Q: What does DFT-r2SCAN give for Cu2C2N2SeS (#6)?
A: The volume per atom is 18.2 Å^3/atom.

In the lab, CsNpCuS3 (Cmcm) shows a volume of 25.55 Å³/atom (100 K, diffraction).
Task: estimate the DFT-PBEsol result for CsNpCuS3 (Cmcm).
Answer: volume per atom 24.9 Å^3/atom

Task: estimate the PET-OMat-S (machine-learned potential) result for AlGa2Pd2 (#164).
Answer: volume per atom 16.7 Å^3/atom

Task: estimate the DFT-PBEsol result for CuPd2CoO (#123).
Answer: volume per atom 12.6 Å^3/atom

Q: What does DFT-HSE06 give for Zn5SSe3Te (#160)?
A: The volume per atom is 23.6 Å^3/atom.

Q: What does DFT-PBEsol give for MgNb2C (Cm) (remark: doubtful: it relaxed to a cell whose proportions differ from the given one's by over 8%)?
A: The volume per atom is 15.7 Å^3/atom.

Task: estimate the PET-MAD-S 1.6 (machine-learned potential) result for PdRu5Zr6 (#71).
Answer: volume per atom 17.8 Å^3/atom

Task: estimate the DFT-PBEsol result for Sn2Cu4Hf4Si2AsP3 (#42).
Answer: volume per atom 15.9 Å^3/atom

Task: estimate the PET-OMAD-S+D3(BJ) (machine-learned potential) result for Hf2ZrTiSe8 (C2/m).
Answer: volume per atom 21.7 Å^3/atom

Q: What does DFT-HSE06 give for Al3Ag2 (#164)?
A: The volume per atom is 17.9 Å^3/atom.

When Sr2V2O7 (P41) is measured, the volume is 14.50 Å³/atom (diffraction).
Task: estimate the DFT-HSE06 result for distrontium divanadate (#12).
Answer: volume per atom 16.5 Å^3/atom

Experiment gives SrMoO4 (I41/a) a volume of 14.64 Å³/atom (298 K, diffraction).
Q: What does PET-OMat-S (machine-learned potential) give for scheelite-type strontium molybdate(VI) (#88)?
A: The volume per atom is 15.2 Å^3/atom.

Q: What does r2SCAN+rVV10 give for InK3Br4 (#139)?
A: The volume per atom is 35.1 Å^3/atom.

Task: estimate the PET-OMat-S+D3(BJ) (machine-learned potential) result for PtSnS2Se2 (#12) (remark: doubtful: it relaxed to a cell whose proportions differ from the given one's by over 8%).
Answer: volume per atom 21.1 Å^3/atom

Task: estimate the DFT-r2SCAN result for Ba3Zn2Sn4 (C2/m).
Answer: volume per atom 32.9 Å^3/atom

Q: What does SevenNet-0 (machine-learned potential) give for WMo7Ta (#44)?
A: The volume per atom is 16.2 Å^3/atom.

Task: estimate the MACE-MPA-0 (machine-learned potential) result for Hf2ScSi2 (#127).
Answer: volume per atom 18.1 Å^3/atom

Task: estimate the DFT-PBEsol result for Fe2RhOsLa4Si8 (#8).
Answer: volume per atom 18.1 Å^3/atom

In the lab, HoPO4 (I41/amd) shows a volume of 11.86 Å³/atom (diffraction).
Task: estimate the DFT-PBEsol result for xenotime holmium(III) phosphate.
Answer: volume per atom 11.9 Å^3/atom

In the lab, GaMg2 (P-62c) shows a volume of 20.15 Å³/atom (diffraction).
Q: What does DFT-PBEsol give for GaMg2 (#189)?
A: The volume per atom is 19.6 Å^3/atom.

Q: What does PET-MAD-S 1.6 (machine-learned potential) give for Ag2Ca4CN (#38)?
A: The volume per atom is 21.2 Å^3/atom.

Q: What does DFT-r2SCAN give for Al2AuTi (#123)?
A: The volume per atom is 15.7 Å^3/atom.

Task: estimate the rVV10 result for Mo3W2S4Se6 (#8).
Answer: volume per atom 20.3 Å^3/atom

Q: What does HSE03 give for Nb2TiGe6 (#21)?
A: The volume per atom is 15.9 Å^3/atom.

Q: What does DFT-r2SCAN give for RhLiS2 (#164)?
A: The volume per atom is 15.7 Å^3/atom.

Task: estimate the HISS result for Y3Ru2Ni (P4/mmm).
Answer: volume per atom 19.3 Å^3/atom

Q: What does SevenNet-l3i5 (machine-learned potential) give for Sn6AuPt2 (#162)?
A: The volume per atom is 25.5 Å^3/atom.

As measured, Sb2S3 (Pnma) has a volume of 24.25 Å³/atom (diffraction).
Q: What does rev-vdW-DF2 give for stibnite Sb2S3 (Pnma)?
A: The volume per atom is 24.2 Å^3/atom.

Q: What does DFT-r2SCAN give for SnBi2FeO6 (#14)?
A: The volume per atom is 13.0 Å^3/atom.

Task: estimate the DFT-HSE06 result for Zn4CdSe2Te3 (#8).
Answer: volume per atom 27.7 Å^3/atom

Q: What does DFT-PBEsol give for ScAgSe2 (P-3m1)?
A: The volume per atom is 20.8 Å^3/atom.

Task: estimate the DFT-PBEsol result for ZrNiGa (P-62m).
Answer: volume per atom 15.3 Å^3/atom